DFT results

Cs2TlCl5 (I4mm) by r2SCAN meta-GGA -> atomic volume 37 Å^3/atom; vs expt.: Cs2TlCl5 (Pnma): volume 32.49 Å³/atom (diffraction)
SrSnS3 (R-3), (11-20) surface, 10.2 Å film by MACE-MPA-0+D3(BJ) (machine-learned potential) -> surface energy γ 0.5 J m-2
Hf5Fe4Pd (No. 123) by r2SCAN meta-GGA -> density of states N(E) averaged over approximately EF ± 0.2 eV 0.340 states/eV per atom
Sn3TeSe8 (R-3m) by PBEsol+D3 -> density of states N(E) averaged over approximately EF ± 0.4 eV 0.168 states/eV per atom
CoCuInBi (No. 26), (0 1 0) surface, film thickness 5.5 Å by GGA-PBEsol -> density of states N(E) averaged over approximately EF ± 0.2 eV 0.662 states/eV per atom, maximum local spin moment 0.699 μ_B
NiAs-type ScTe (No. 194), vanadium at the Sc position, 1/24 substitution by r2SCAN meta-GGA -> unit-cell parameter a 4.159 angstrom, length of lattice vector c 6.843 angstrom, mean distance between the dopant and its 6 nearest neighbours 2.894 angstrom, change in cell volume per atom -0.323 %
Hf3Zr4N7 (No. 146), P at the N position (site 2 of 3), 1/14 substitution by HSE06 hybrid DFT -> density of states N(E) averaged over approximately EF ± 0.4 eV 0.292 states/eV per atom
Ge4SSe3 (No. 11), 2D sheet, 1-layer-thick film by DFT-LDA -> calculated bandgap energy 1.3 eV; vs expt.: GeS0.25Se0.75 (alloy, Pnma): band gap 1.27 eV (nanostructure, diffuse reflectance)
Ba8Bi5Te (No. 82), neutral C interstitial, 28-site supercell by GGA-PBEsol (remark: doubtful: the average over energy may be far from the value at the Fermi level itself, and can even change the other way) -> density of states N(E) averaged over approximately EF ± 0.4 eV 0.429 states/eV per atom
δ-Pd2Al3 (P-3m1) by GGA-PBEsol -> density of states N(E) averaged over approximately EF ± 0.2 eV 0.231 states/eV per atom
SrPtZn (Pnma), (010) surface, 8.9 Å film by HSE06 hybrid DFT (remark: doubtful: it includes the strain energy of another functional's geometry) -> surface energy γ 0.9 J m-2
RbCoBiCl6 (No. 149), (11-20) surface, film thickness 13.4 Å by HSE06 hybrid DFT -> calculated bandgap energy 4.0 eV
ScPdGa4 (No. 11), Si at the Ga position (5-fold site), 1/16 substitution by GGA-PBEsol -> energy of substitution 0.2 eV
KPO2F2 (No. 62), neutral native O interstitial, 24-atom cell, chemical potentials of the pure elements by SevenNet-0 (machine-learned potential) -> defect formation energy 1.8 eV
6H-BaFeO3, neutral missing Ba atom (site 1 of 2), 30-site supercell by HSE06 hybrid DFT (remark: doubtful: the cells may be in different spin or electronic states, so their differences needn't come from the stated change) -> total magnetization of the cell 22 μ_B, maximum local spin moment 4.005 μ_B
Sc3TaCo4 (P4/mmm), neutral Ta-on-Co antisite (8-fold site), 32-atom cell, from the pure elements by SevenNet-l3i5 (machine-learned potential) -> defect formation energy 2.8 eV
Ti3MoNi2 (No. 123) by PET-OMat-S (machine-learned potential) -> wavenumber of the lowest-lying optical phonon at the Brillouin zone centre (negative if imaginary) 89.72 1/cm
Au3Cu (No. 166) by DFT-LDA -> density of states N(E) averaged over approximately EF ± 0.2 eV 0.284 states/eV per atom, ⟨vF⟩ 12.11 10⁵ m/s
Zr3NbGa2C2 (P3m1), (11-20) surface, 4.9 Å film by PBEsol+DMFT -> largest paramagnetic-state d-shell local moment at long times 0.125 μ_B, largest instantaneous d-shell magnetic moment 1.715 μ_B, quasi-particle mass in units of the bare band mass 1.022
HgZn2S3, thin film exposing the (11-20) face, ca. 8 Å thick, in the ordered crystal's own setting, outermost S sites occupied by Te by HSEsol -> ionisation energy 6.2 eV
Sn2GeSi (No. 24), P at the Sn position (next to 2 Ge and 2 Sn), 1/16 substitution by BLYP (remark: doubtful: it includes the strain energy of another functional's geometry) -> energy of substitution 0.3 eV
Hf2ZrTiPd4Ge8 (I4mm) by GGA-PBEsol -> bulk modulus B 134 GPa
Zn3In2Ge3N8 (No. 6) by r2SCAN meta-GGA -> calculated largest Eg near the Fermi energy 0.415 eV, calculated highest occupied to lowest unoccupied eigenvalue gap 0.415 eV
Sr3Mg2 (No. 123), neutral missing Sr atom (site 4 of 4), 40-site supercell by r2SCAN meta-GGA -> average outward relaxation of the first-neighbor shell around the defect -0.167 angstrom, maximum host-atom displacement 0.520 angstrom
Ti4BiN2S (No. 187), Zr at the Ti position (site 1 of 2), 1/16 substitution by r2SCAN+SOC -> energy of substitution 0.0 eV
InGa3BP5 (No. 160), (11-20) surface, film thickness 3.8 Å by rev-vdW-DF2 -> ionisation energy 5.5 eV
rhombohedral LaGaO3, Cd at the La position, 1/8 substitution by r2SCAN meta-GGA -> calculated largest Eg near the Fermi energy 3.988 eV, calculated highest occupied to lowest unoccupied eigenvalue gap 0.000 eV; vs expt.: undoped LaGaO3 (Pnma): band gap 4.4 eV
TiMnGaC (No. 187), neutral missing Mn atom, 32-atom cell, chemical potentials of the pure elements by r2SCAN+rVV10 (remark: doubtful: it includes the strain energy of another functional's geometry) -> defect formation energy 2.7 eV
Ba2Au (No. 140), (1 0 0) surface, film thickness 11.8 Å by HSEsol -> density of states N(E) averaged over approximately EF ± 0.2 eV 0.663 states/eV per atom
Ni2Ge (No. 189), Al at the Ge position (site 1 of 2), 1/9 substitution by GGA-PBEsol -> energy of substitution -0.2 eV
CsRbTe (No. 129) by r2SCAN meta-GGA -> Hill-averaged shear modulus GH 4.57 GPa, Hill Young's modulus EH 12.12 GPa, C11 17.63 GPa, C12 9.02 GPa, C13 8.23 GPa, C33 18.35 GPa
Ge7S3Se4 (No. 8), neutral missing S atom (site 1 of 3), 42-atom cell, chemical potentials of the pure elements by SevenNet-l3i5 (machine-learned potential) (remark: doubtful: it relaxed to a cell whose proportions differ from the given one's by over 8%) -> defect formation energy 1.7 eV